First-principles data

antifluorite Mg2Ge (Fm-3m) by PBE (remark: without LO-TO splitting) → maximum zone-center phonon frequency (no LO-TO splitting) 248 1/cm
cubic intermetallic NaIn2 (Fd-3m, cubic) by r²SCAN → lowest zone-centre optic mode frequency (negative when imaginary) 33.32 1/cm, e-ph coupling constant 1.232, average distance an electron travels between collisions at room temperature 4.278 nm
hexagonal Li3P by MS2 → calculated band gap E_g 1.0 eV
tetragonal sodium zinc antimonide (NaZnSb) (P4/nmm, tetragonal) by PBEsol → a-axis lattice constant 4.394 angstrom, cell parameter along the c axis 7.401 angstrom, density 4.883 g/cm³, mean distance to the closest neighbouring atom 2.903 angstrom, shortest Sb nearest-neighbour distance 2.745 angstrom, maximum first-shell bond length around antimony 2.745 angstrom [measured: a = 4.42, c = 7.478 Å (tetragonal PbClF (Cu2Sb) type, single crystal, 173 K, single-crystal X-ray diffraction)]